At the DFT-PBE level, ordered Sc0.4In0.2Al0.4N (R-3m) shows a calculated energy band gap of 0.9 eV.

According to DFT-PBE, ordered TiSi0.75Ge0.25 (P2/m) (uniaxial strain ε = -0.75% along [100]) has an electronic density of states near the Fermi level (within about 0.2 eV) of 0.529 states/eV per atom, a total energy per atom referenced to zero strain of 0.359 meV/atom and a tension-positive uniaxial stress of -0.777 GPa.

According to DFT-PBE, Ba2SnTiO6 (P4mm) has a volume of 14 Å³/atom.

At the PBE+D3(BJ) level, ordered CdI1.5Cl0.5 (R-3m) (+0.8% (0001) biaxial strain) shows a volume of 34 Å³/atom.

According to DFT-PBEsol, PdNiSi2 (Pmc21) (uniaxial strain ε = -0.8% along [100]) has an a-axis lattice constant of 3.349 Å, a b-axis length of 5.863 Å, a lattice constant c of 5.358 Å, a mass density of 6.986 g cm⁻³, a mean nearest-neighbour distance of 2.326 Å and a shortest Si–neighbor distance in the first coordination shell of 2.302 Å.

According to EAM (force field), CoPt2Cu (I-4m2) has a softest optical mode frequency at q = 0 (negative if unstable) of 126.6 cm^-1.

According to DFT-PBE, ordered Sn0.25Si0.25Ge0.5 (P3m1) (remark: without LO-TO splitting) has a top zone-centre optical mode of 363 cm^-1.

At the DFT-PBE level, Pd3AgCu2Sn2 (Pm) (-0.8% (001) biaxial strain) shows an electronic density of states near the Fermi level (within about 0.2 eV) of 0.377 states/eV per atom, a total energy per atom referenced to zero strain of 0.924 meV/atom and an average in-plane normal stress (+ tensile, − compressive) of -1.050 GPa.

At the SevenNet-l3i5 (machine-learned potential) level, ZrWAl6 (C2/m) (-1% biaxial strain in the (001) plane) shows a total energy per atom referenced to zero strain of 1.236 meV/atom and an average in-plane normal stress (+ tensile, − compressive) of -1.260 GPa.

At the MACE-MPA-0 (machine-learned potential) level, anatase hafnium(IV) oxide (remark: without LO-TO splitting) shows a top zone-centre optical mode of 568 cm^-1. Experimentally, HfO2 (P21/c) has a highest zone-centre phonon of 773 cm⁻¹ (Raman scattering).

At the LAK level, wurtzite aluminium arsenide shows a volume of 24 Å³/atom. As measured, AlAs (F-43m) has a volume of 22.67 Å³/atom (diffraction).

At the LAK level, ordered ReSe1.5Te0.5 (P3m1) (at 4 GPa) shows an electronic density of states near the Fermi level (within about 0.2 eV) of 0.803 states/eV per atom.

At the PBE0@PBE level, a two-dimensional crystal of SnBiSbTe4 (biaxial in-plane strain ε = +1.5%) shows an ionization potential of 5.7 eV.

At the DFT-PBEsol level, GeSi3 (R3m) (-2.4% uniaxial strain along [0001]) shows a calculated min. direct gap of 0.727 eV.

According to LAK, rock-salt zirconium(III) nitride has a volume of 12 Å³/atom. When ZrN (Fm-3m) is measured, the volume is 11.99 Å³/atom (diffraction).

According to DFT-PBE, In2GaAsSb2 (P3m1) (remark: without LO-TO splitting) has a top zone-centre optical mode of 202 cm^-1.

According to GLLB-SC, 4H-zinc monosulfide (+0.5% (0001) biaxial strain) has a calculated min. direct gap of 3.950 eV. In the lab, unstrained ZnS (4H, P63mc) shows a band gap of 3.85 eV.

According to MACE-MPA-0 (machine-learned potential), ZnSnO3 (R32) has an elastic stiffness coefficient c44 of 46.33 GPa, a ν_VRH of 0.357, a longitudinal wave velocity of the polycrystalline aggregate of 5.860 km/s, a shear sound speed (polycrystalline) of 2.767 km/s and a θD from the mean sound velocity of 406.6 K.

According to PBE+U, BaNiC2O6 (C2/m) has a volume of 12 Å³/atom.

According to DFT-PBEsol, CuAl2-type CrSb2 (I4/mcm) (spins alternating (110) planes) has a net magnetization of 0.0 μ_B/atom. When CrSb2 (I4/mcm) is measured, the saturation moment per atom is 0.4 μB (saturation moment).

At the DFT-PBE level, FeCoNi (I4mm) (at 16 GPa) shows a net magnetization of 1.6 μ_B/atom. As measured, Fe0.333Co0.333Ni0.333 (alloy, Fm-3m) at ambient pressure has a saturation moment per atom of 1.702 μB (5 K, SQUID magnetometry).

According to DFT (LDA), PbZnS2 (P3m1) (remark: without LO-TO splitting) has a top zone-centre optical mode of 324 cm^-1.

At the DFT (LDA) level, 2H-stannic sulfide (P-3m1) (+1% (0001) biaxial strain) shows a calculated energy band gap of 0.9 eV. When unstrained SnS2 (P-3m1) is measured, the band gap is 2.31 eV.

At the DFT-PBEsol level, magnesium aluminium oxide (Imma) shows an a-axis lattice constant of 5.661 Å, a b-axis length of 5.729 Å, a lattice constant c of 8.062 Å, a mass density of 3.614 g cm⁻³, a mean nearest-neighbour distance of 1.847 Å and a min. NN distance for Al of 1.785 Å. Experiment gives MgAl2O4 (spinel, Fd-3m) a density of 3.57 g/cm³ (polycrystal, Raytran spinel).